Within PBEsol, sillenite Bi₁₂TiO₂₀ is found to have a lattice constant a of 10.141 Å. When it is measured, a = 10.176 Å (γ, bcc sillenite).

monoclinic molybdenum(IV) oxide [P2₁/c, monoclinic] was studied in r²SCAN+rVV10, where its lattice constant a equals 5.520 Å, its lattice constant b equals 4.867 Å, its lattice constant c equals 5.622 Å and its cell angle β equals 120.15 degrees. As measured, it has a = 4.86, c = 2.79 Å (distorted rutile, rutile-type subcell of distorted structure, on the paper's own axes).

cubic TmIn₃ [Pm3̄m, cubic] was studied in vdW-DF3-opt2, where its lattice constant a equals 4.571 Å. As measured, TmIn3 (Pm-3m) has a = 4.549 Å (diffraction).

Within optB86b-vdW, monoclinic Hg₃Se₂Br₂ [C2/m, monoclinic] is found to have a lattice constant a of 17.525 Å, a lattice constant b of 9.329 Å, a lattice constant c of 9.999 Å and a cell angle β of 90.60 degrees. In the lab, it shows a = 17.529, b = 9.408, c = 9.775 Å (on the paper's own axes).

L12 YPd3 [Pm-3m] was studied in HSE06, where its lattice constant a equals 4.096 Å. Measurements on YPd3 (Pm-3m) find a = 4.073 Å (diffraction).

Within r2SCAN, MnP-type NiSi [Pnma] is found to have a lattice constant a of 5.132 Å, a lattice constant b of 3.330 Å and a lattice constant c of 5.576 Å. As measured, NiSi (Pnma) has a = 5.182, b = 3.334, c = 5.619 Å (powder X-ray diffraction, on the paper's own axes).

Within PBE+D3, trigonal EuCd₂P₂ [P3̄m1, trigonal] is found to have a lattice constant a of 4.296 Å and a lattice constant c of 6.947 Å. In experiments on it, a = 4.325, c = 7.177 Å (trigonal CaAl2Si2-type, 298 K, XRD).

Within optB88-vdW, tetragonal diiron arsenide [P4/nmm, tetragonal] is found to have a lattice constant a of 3.627 Å and a lattice constant c of 5.824 Å. In experiments on it, a = 3.634, c = 5.985 Å (Cu2Sb type).

GdB6 [Pm-3m] was studied in HSE06+D3, where its lattice constant a equals 4.055 Å. Experimentally, GdB6 (Pm-3m) has a = 4.108 Å (cubic, CsCl type).

cubic Cd₄As₂Br₃ [Pa3̄, cubic] was studied in OFR2, where its lattice constant a equals 12.598 Å. Experiment gives it a = 12.625 Å (150 K, diffraction).

Within r²SCANh, 1T-ZrS2 [P-3m1] is found to have a lattice constant a of 3.688 Å and a lattice constant c of 6.108 Å. When ZrS2 (P-3m1) is measured, a = 3.65, c = 5.82 Å.

Within r²SCANh, monoclinic monocalcium dialuminate [C2/c, monoclinic] is found to have a lattice constant a of 12.833 Å, a lattice constant b of 8.858 Å, a lattice constant c of 5.439 Å and a cell angle β of 106.57 degrees. In experiments on it, a = 12.894, b = 8.89, c = 5.449 Å (powder, X-ray diffraction, on the paper's own axes).

Within BLYP, LiSrAlF6 [P-31c] is found to have a lattice constant a of 5.189 Å and a lattice constant c of 10.423 Å. Experimentally, it has a = 5.07, c = 10.19 Å (single crystal).

tetragonal Sm₂Ti₂O₅S₂ [I4/mmm, tetragonal] was studied in optB86b-vdW, where its lattice constant a equals 3.817 Å and its lattice constant c equals 23.044 Å. When it is measured, a = 3.819, c = 22.964 Å (diffraction).

Ca2CuO3 [Immm] was studied in optB88-vdW, where its lattice constant a equals 3.247 Å, its lattice constant b equals 3.808 Å and its lattice constant c equals 12.156 Å. Measurements on it find a = 3.259, b = 3.779, c = 12.239 Å (diffraction, on the paper's own axes).

orthorhombic GeS [Pnma] was studied in HSE06, where its lattice constant a equals 10.789 Å and its lattice constant c equals 4.498 Å. In experiments on it, a = 10.481, b = 3.646, c = 4.299 Å (diffraction, on the paper's own axes).

Within PBE0, rhombohedral neodymium aluminum oxide is found to have a lattice constant a of 5.328 Å and a lattice constant c of 12.886 Å. When it is measured, a = 5.319, c = 12.91 Å (rhombohedral, hexagonal cell).

Within PBE, monoclinic Na₂CdGe₂S₆ [Cc, monoclinic] is found to have a lattice constant a of 7.475 Å, a lattice constant b of 12.820 Å, a lattice constant c of 11.804 Å and a cell angle β of 99.15 degrees.

Within HSE06+D3, PdCrO2 [R-3m] is found to have a lattice constant a of 2.901 Å and a lattice constant c of 17.916 Å. When it is measured, a = 2.923, c = 18.093 Å (delafossite, 300 K, hexagonal setting, synchrotron X-ray powder diffraction).

Within r2SCAN, CrS [C2/c] is found to have a lattice constant a of 3.816 Å, a lattice constant b of 5.890 Å, a lattice constant c of 6.060 Å and a cell angle β of 101.03 degrees.

Within HSEsol, orthorhombic yttrium tritelluride [Cmcm, orthorhombic] is found to have a lattice constant a of 4.272 Å, a lattice constant b of 25.481 Å and a lattice constant c of 4.269 Å.

zinc gallium oxide spinel was studied in MS2, where its lattice constant a equals 8.339 Å. When it is measured, a = 8.323 Å (spinel).

C15 CaAl₂ [Fd3̄m, cubic] was studied in vdW-DF2, where its lattice constant a equals 8.068 Å. Experiment gives it a = 8.06 Å (cF24).

Within revPBE+D3, skutterudite CoAs3 [Im-3] is found to have a lattice constant a of 8.122 Å. When it is measured, a = 8.204 Å (skutterudite, 298 K).